Compound; Symmetry; System; Functional; Mean atomic volume [Å3/atom]; expt.
In3P2As; C222; +1% uniaxial strain along [010]; PET-MAD-S 1.6 (machine-learned potential); 26.7; -
HfCl4; P2/c; -; PET-OMAD-S+D3(BJ) (machine-learned potential); 25.4; volume 27.35 Å³/atom (diffraction)
Sn2CS2; I4/mmm; -; r2SCAN+D3(BJ); 18.0; -
ordered Hf0.25Ti0.75O2; Cmmm; -0.75% strain applied along the [010] axis; PBE; 11.1; -
perovskite MgCNi3; -; P = 9 GPa; PBE; 10.6; -
Ge2BiSbTe5; R3m; -; rev-vdW-DF2; 31.3; -
BiMn2SbO6; R3; ferromagnetic order; PBEsol; 12.1; -
AgSbSe2; P3m1; at 6 GPa; r2SCAN; 26.7; -